{"compound": "barium tetragermanate-type BaSi₄O₉", "space_group": "P321", "method": "DFT (r2SCAN)", "nearest neighbours (Si–O) [Å]": 1.61, "nearest neighbours (Ba–O) [Å]": 2.74}
{"compound": "Ba4 Ca4 Sr1(101)", "space_group": "I4/mmm", "system": "2 Ca termination above Ba", "method": "DFT (r2SCAN)", "tensile surface stress averaged over directions [N/m]": 0.1}
{"compound": "K2NaGaP2", "space_group": "Ibam", "system": "(010) surface, ending in K over P", "method": "r²SCAN+rVV10", "outer atoms move out from slab middle (K) [Å]": 0.01}
{"compound": "Ba1 O9 Ti4", "space_group": "Pmmn", "method": "r²SCAN with HSE06 band edges", "n type limit below conduction band [eV]": 0.42}
{"compound": "Cd3 Mg2 Se5", "space_group": "I4̄m2", "system": "interstitial Cd (Cdᵢ)", "method": "r²SCAN+rVV10 with HSE06 band edges", "remark": "further charges may be stable", "unpaired electrons (charge +2)": 0.00, "unpaired electrons (charge +1)": 1, "unpaired electrons (charge 0)": 0.00}
{"compound": "Bi1 Ca1 O3", "space_group": "P2₁/c", "system": "vacancy on the Bi sublattice (VBi), Wyckoff position 2a at (0, 0, 0), chemical potentials set by the host's decomposition phases", "method": "r²SCAN with HSE06 band edges", "remark": "further charges may be stable; The perfect crystal gains by a distortion that a defect or a carrier set off in another calculation, so it is probably unstable at 0 K, and these numbers are for the undistorted form", "formation energy with Fermi level in mid gap [eV]": 1.14}
{"compound": "N2 O1 Si2", "space_group": "Cmc2₁", "system": "interstitial Si (Siᵢ)", "method": "r²SCAN with HSE06 band edges", "zero phonon line (hole capture at charge 0) [eV]": 3.90, "relaxation energy (hole capture at charge 0) [eV]": 1.55, "mean phonon energy (hole capture at charge 0) [meV]": 58, "lower bound on the Huang Rhys factor (hole capture at charge 0)": 26.8, "classical barrier to nonradiative capture (hole capture at charge 0) [eV]": 0.88, "emission peak if radiative (hole capture at charge 0) [eV]": 2.34}
{"compound": "Ba4 Cu1 Pd1", "space_group": "P2/m", "method": "r²SCAN+rVV10", "volume [Å³/atom]": 45.0}
{"compound": "cubic Lu₂O₃", "system": "H interstitial (Hᵢ), in the growth limit that most favours this defect", "method": "r²SCAN with HSE06 band edges", "formation energy with Fermi level at valence band top (charge +1) [eV]": -1.67, "formation energy with Fermi level at valence band top (charge -1) [eV]": 4.82}
{"compound": "La10Si8O3", "space_group": "P6/mmm", "system": "(0001) surface, ending in La3Si8 over La7O3", "method": "DFT (r2SCAN)", "work function [eV]": 3.09}
{"compound": "3C-AlN(110)", "system": "AlN termination above AlN, from the bulk band edges", "method": "DFT (r2SCAN)", "ionization energy [eV]": 6.37, "measured": "AlN (P63mc): ionisation energy 9.5 eV (air-exposed epitaxial film, unchanged after sputter and anneal, synchrotron ARUPS)"}
{"compound": "As2 Se3", "space_group": "P1̄", "system": "As-site Al (AlAs)", "method": "hybrid DFT (HSE06)", "remark": "further charges may be stable", "transition level above valence band (0/-1) [eV]": 1.19, "transition level below conduction band (0/-1) [eV]": 0.71, "transition level above valence band (-1/-2) [eV]": 1.61, "transition level below conduction band (-1/-2) [eV]": 0.30}
{"compound": "O5 Ta2(100)", "space_group": "Pbam", "system": "O termination above Ta, from the bulk band edges", "method": "DFT (r2SCAN)", "ionization energy [eV]": 7.30}
{"compound": "verbeekite (PdSe₂)", "system": "(001)-oriented surface, Se termination above Pd", "method": "DFT (r2SCAN)", "work function [eV]": 5.24, "measured": "PdSe2 (puckered pentagonal layered, Pbca): work function 4.88 eV (film, 20 layers, Kelvin probe force microscopy)"}
{"compound": "Ba3 Bi2 O16 P4", "space_group": "C2/c", "system": "Ba-site K (KBa), at (0.22, 0.06, 0.77), Wyckoff 8f, defect E_form minimized over allowed chemical potentials", "method": "r²SCAN with HSE06 band edges", "remark": "further charges may be stable", "formation energy with Fermi level in mid gap [eV]": 0.11}
{"compound": "Au2 F8 Ni1(001)", "space_group": "P2₁/c", "system": "F termination above F and Au, from the bulk band edges", "method": "r²SCAN+U", "electron affinity [eV]": 7.67}